PBEsol run on Cd3Pt2Au [P4/mmm] finished: calculated electronic band gap = 0.0 eV
HSE06 run on CuBSSe [I212121] finished: calculated electronic band gap = 2.6 eV
r2SCAN+rVV10 run on Rh2O3(II)-type Ga2O3, [001] axis strained uniaxially by -1% finished: calculated electronic band gap = 3.3 eV [observed: unstrained Ga2O3 (C2/m): band gap = 4.9 eV (direct)]
r2SCAN run on TiAl [Pm-3m], on the lattice of FeAl finished: calculated electronic band gap = 0.0 eV [observed: unstrained TiAl (phase not stated): band gap = 0 eV (metallic, no gap)]
HSE06 run on Sc2IrNi3 [R-3m, no. 166] finished: calculated electronic band gap = 0.0 eV
rev-vdW-DF2 run on LaYFe2Ge2Si4 [Amm2, no. 38] finished: calculated electronic band gap = 0.0 eV
r2SCAN run on SrNi2Ga3 [P6/mmm] finished: calculated electronic band gap = 0.0 eV
HSE06 run on NbZr2 [P6/mmm, no. 191] finished: calculated electronic band gap = 0.0 eV
r2SCAN run on Sr2Co6AlGa3 [P-6m2, no. 187] finished: calculated electronic band gap = 0.0 eV
HSEsol run on LiGaSeS [I2_12_12_1, no. 24], (001) in-plane biaxial strain of -0.75% finished: calculated electronic band gap = 3.7 eV
evGW@r2SCAN run on Li2Tl2STe3 [C2, no. 5] finished: calculated electronic band gap = 1.7 eV
HSE06 run on Ag2HgSnS2Se2 [Fmm2, no. 42] finished: calculated electronic band gap = 0.6 eV
HSE06+D3(BJ) run on rhombohedral MoS2 finished: calculated electronic band gap = 1.4 eV
PBEsol run on CsBe4P3 [P4/mmm, no. 123], [100] axis strained uniaxially by +2% finished: calculated electronic band gap = 0.6 eV
HSE06 run on ordered Al1.5Ga0.5O3 [Pc, no. 7], uniaxially strained by +2% along [010], zero transverse strain finished: calculated electronic band gap = 6.1 eV [observed: Al1.5Ga0.5O3 (alloy, R-3c): band gap = 7.88 eV (film, XPS energy-loss onset)]
AM05 run on Al3BP3Sb [Pmm2, no. 25] finished: calculated electronic band gap = 0.0 eV
GW (G₀W₀@r2SCAN) run on Hg2MnZnS2Se2 [P1, no. 1] finished: calculated electronic band gap = 1.1 eV
EV93 run on Cu2HgGeTe3Se [Cm, no. 8] finished: calculated electronic band gap = 0.0 eV
PBEsol run on K3Ag3AsP [R3m, no. 160] finished: calculated electronic band gap = 1.1 eV
HSE06+D3 run on BeZnAt4 [C2, no. 5] finished: calculated electronic band gap = 3.5 eV
HSE06 run on chalcopyrite AgAlS2, [001] axis strained uniaxially by +1% finished: calculated electronic band gap = 3.2 eV [observed: unstrained AgAlS2 (chalcopyrite, I-42d): band gap = 3.13 eV]
PBEsol run on ordered ZnS0.5Te0.5 [P3m1, no. 156], uniaxially strained by +3% along [0001], zero transverse strain (remark: doubtful: the gap is so narrow that the bands may be crossed or inverted) finished: calculated electronic band gap = 0.1 eV [observed: unstrained ZnS0.5Te0.5 (alloy): band gap = 2.36 eV]
HSE06 run on Li3AuCl4 [R3m] finished: calculated electronic band gap = 3.0 eV
r2SCAN+D3(BJ) run on Li2BiSbSe4 [P2/m, no. 10], with the lattice vectors of Li2BiSbS4 finished: calculated electronic band gap = 0.9 eV
mBEEF run on Ta2NiAl3 [R-3m, no. 166] finished: calculated electronic band gap = 0.0 eV
TASK run on ordered Sc0.5Al0.5N [P4/mmm, no. 123], (001) in-plane biaxial strain of +0.8% finished: calculated electronic band gap = 1.6 eV
PBEsol run on TiNb2CN2 [P3m1, no. 156] finished: calculated electronic band gap = 0.0 eV
DD-RSH-CAM run on RbLiGa2S4 [I-4, no. 82], ε_biax = +3% in the (100) plane, all other strains zero finished: calculated electronic band gap = 4.2 eV
HSE06 run on Li2AlGaI8 [C2], -1.5% uniaxial strain along [001] finished: calculated electronic band gap = 3.8 eV
HSE06 run on Li2BaCaSb2 [P-3m1, no. 164] finished: calculated electronic band gap = 0.9 eV
TPSSh run on ZnAl2O4 spinel [Fd-3m, no. 227], uniaxially strained by -2.25% along [110], zero transverse strain finished: calculated electronic band gap = 5.3 eV
HSE06 run on MgZrIrCo [F-43m] finished: calculated electronic band gap = 0.0 eV